DFT results

[DFT (r2SCAN)] RuMnMg₂Ge₂ (P4/nmm, no. 129): net spin moment = 0.00 μ_B/atom
[r2SCAN+rVV10] Hf₂LaTlS₆ (P2₁/m, no. 11): net spin moment = 0.00 μ_B/atom
[DFT (r2SCAN)] AlMnY (P-62m, no. 189): largest atomic magnetic moment = 4.10 μB, μ_0M_s = 0.28 T, magnitude of the spin polarisation P at the Fermi energy = 31 %, min(E_non-FM) − E_FM = -159 meV per magnetic atom
[DFT (r2SCAN)] β-TaON: computed minimum direct band gap = 2.58 eV; vs experiment: smallest direct gap = 2.67 eV (powder, optical)
[DFT (r2SCAN)] AuPtPd (P4/nmm, no. 129): volume per atom = 15.9 A^3/atom
[DFT (PBE)] GaPdLiF₆ (P-31c, no. 163): largest atomic magnetic moment = 1.39 μB, μ_0M_s = 0.00 T, min(E_non-FM) − E_FM = -16 meV per magnetic atom
[DFT (r2SCAN)] RhKF₇ (C2/m, no. 12): net spin moment = 0.33 μ_B/atom
[DFT (r2SCAN)] CoMnSe3 (Cc): volume per atom = 24.2 A^3/atom
[G0W0 from HSE06] MnF3 (C2/c): minimum direct quasiparticle gap within a single spin channel (G_0W_0, HSE06 starting point) = 4.12 eV, spin splitting of the conduction band edge (HSE06+G0W0) = 2.37 eV, bandgap from single-shot GW on top of HSE06 = 4.12 eV, energy separation between spin-up and spin-down valence band maxima from one-shot GW on HSE06 = 3.32 eV
[r2SCAN+U] V₂SrO₅ (Pmmn, no. 59): largest atomic magnetic moment = 0.71 μB, μ_0M_s = 0.00 T, min(E_non-FM) − E_FM = -16 meV per magnetic atom
[DFT (r2SCAN)] VFeCoO₄ (Imma, no. 74): ρ_calc = 5.26 g/cm³, crystal binding energy relative to isolated atoms = 5.54 eV per atom
[DFT (PBE)] V₂KO₄ (P2₁/m, no. 11): ρ_calc = 3.58 g/cm³, formation energy with respect to competing phases = 31 meV atom⁻¹, crystal binding energy relative to isolated atoms = 5.70 eV per atom, total DOS at the Fermi energy = 0.66 per eV per atom
[hybrid DFT (HSE06)] CsCuF4 (I4/mcm): net spin moment = 0.00 μ_B/atom
[DFT (r2SCAN)] Fe2MnSi (P4/mmm): ρ_calc = 6.94 g/cm³, formation energy with respect to competing phases = 40 meV atom⁻¹, crystal binding energy relative to isolated atoms = 4.53 eV per atom, total DOS at the Fermi energy = 0.30 per eV per atom
[LDA against the same mixture] ordered Mg₀.₇₅Cd₀.₂₅S (Pmn2₁, no. 31), compare: mixture: LDA energy relative to the mixture of competing phases = 59 meV atom⁻¹
[DFT (PBE)] Dy₄Ba₃O₉ (R32, no. 155): ρ_calc = 7.20 g/cm³, formation energy with respect to competing phases = 15 meV atom⁻¹
[r2SCAN+U] FeLiO₂ (C2/m, no. 12): net spin moment = 0.00 μ_B/atom
[DFT (r2SCAN)] V3Re3RuSi (R-3m), no spin: bulk modulus = 298 GPa
[DFT (r2SCAN)] LuBN₂ (I-42d, no. 122): E_form = -1.19 eV per atom
[optB86b-vdW] PbBiO2F (P4/nmm): ρ_calc = 8.77 g/cm³, formation energy with respect to competing phases = 67 meV atom⁻¹
[DFT (r2SCAN)] Prussian blue analogue CdPdC₆N₆: net spin moment = 0.00 μ_B/atom
[r2SCAN+rVV10] AgF₂ (Cmce, no. 64): largest altermagnetic splitting between spin-up and spin-down bands = 0.17 eV, average altermagnetic spin splitting = 0.041 eV, altermagnetic (AM) stabilisation energy ΔE = min(E_non-AM) − min(E_AM) = 0.7 meV per magnetic atom
[r2SCANh] La2MoH6 (Fm-3m): E_form = -0.59 eV per atom
[r2SCAN+rVV10] TlCl₂ (I4₁/a, no. 88): E_form = -1.04 eV per atom